{"formula": "Bi4Al3GaO12", "sg": "P-1", "xc": "SevenNet-0 (machine-learned potential)", "remark": "without LO-TO splitting", "highest-frequency Γ mode without LO–TO splitting [1/cm]": 668}
{"formula": "MgCd3S3Se", "sg": "P3m1", "case": "at a pressure of 1 GPa", "xc": "r²SCAN", "remark": "without LO-TO splitting", "highest-frequency Γ mode without LO–TO splitting [1/cm]": 328}
{"formula": "In2AlNSb2", "sg": "P3m1", "xc": "GGA-PBEsol", "remark": "without LO-TO splitting", "highest-frequency Γ mode without LO–TO splitting [1/cm]": 667}
{"formula": "TiSi4C5", "sg": "P3m1", "xc": "GFN1-xTB (tight binding)", "remark": "without LO-TO splitting", "highest-frequency Γ mode without LO–TO splitting [1/cm]": 798}
{"formula": "ordered Si0.5Ge0.5", "sg": "P3m1", "case": "under biaxial strain of +4.5% in the (0001) plane, other dimensions fixed", "xc": "Tersoff (force field)", "remark": "without LO-TO splitting", "highest-frequency Γ mode without LO–TO splitting [1/cm]": 411, "expt.": "Si0.5Ge0.5 (diamond-type random alloy, Fd-3m): highest zone-centre phonon 490 cm⁻¹ (film, 300 K, Raman scattering)"}
{"formula": "palladium monosilicide", "sg": "P4/nmm", "xc": "GGA-PBEsol", "remark": "without LO-TO splitting", "highest-frequency Γ mode without LO–TO splitting [1/cm]": 360}
{"formula": "Au2CrO2", "sg": "P-3m1", "case": "+0.5% biaxial strain in the (0001) plane", "xc": "r²SCAN", "remark": "without LO-TO splitting", "highest-frequency Γ mode without LO–TO splitting [1/cm]": 574}
{"formula": "SrBi2ZrO6", "sg": "R-3", "case": "with the lattice vectors of CaBi2ZrO6", "xc": "GGA-PBEsol", "remark": "without LO-TO splitting", "highest-frequency Γ mode without LO–TO splitting [1/cm]": 680}
{"formula": "B1 yttrium(III) nitride", "case": "uniaxial strain ε = -1.5% along [001]", "xc": "PET-OMAD-S (machine-learned potential)", "remark": "without LO-TO splitting", "highest-frequency Γ mode without LO–TO splitting [1/cm]": 289}
{"formula": "CaCoS2O8", "sg": "C2/m", "xc": "HSE", "remark": "without LO-TO splitting", "highest-frequency Γ mode without LO–TO splitting [1/cm]": 1265}
{"formula": "CsTlTiF6", "sg": "P312", "case": "with the lattice vectors of CsTlZrF6", "xc": "r²SCAN", "remark": "without LO-TO splitting", "highest-frequency Γ mode without LO–TO splitting [1/cm]": 577}
{"formula": "CuTlO2", "sg": "R-3m", "xc": "GGA-PBEsol", "remark": "without LO-TO splitting", "highest-frequency Γ mode without LO–TO splitting [1/cm]": 615}
{"formula": "In2GaAsBi2", "sg": "I-4m2", "case": "on the lattice of In2GaAsSb2", "xc": "r²SCAN", "remark": "without LO-TO splitting", "highest-frequency Γ mode without LO–TO splitting [1/cm]": 212}
{"formula": "Be2Hg2STe3", "sg": "Pmm2", "case": "under biaxial strain of -3% in the (001) plane, other dimensions fixed", "xc": "vdW-DF2", "remark": "without LO-TO splitting", "highest-frequency Γ mode without LO–TO splitting [1/cm]": 470}
{"formula": "ordered Cd0.5Hg0.5Te", "sg": "P-4m2", "case": "at a pressure of 8 GPa", "xc": "Stillinger-Weber (force field)", "remark": "without LO-TO splitting", "highest-frequency Γ mode without LO–TO splitting [1/cm]": 227}
{"formula": "CaAg2Ga3", "sg": "P6/mmm", "xc": "PET-MAD-S 1.6 (machine-learned potential)", "remark": "without LO-TO splitting", "highest-frequency Γ mode without LO–TO splitting [1/cm]": 218}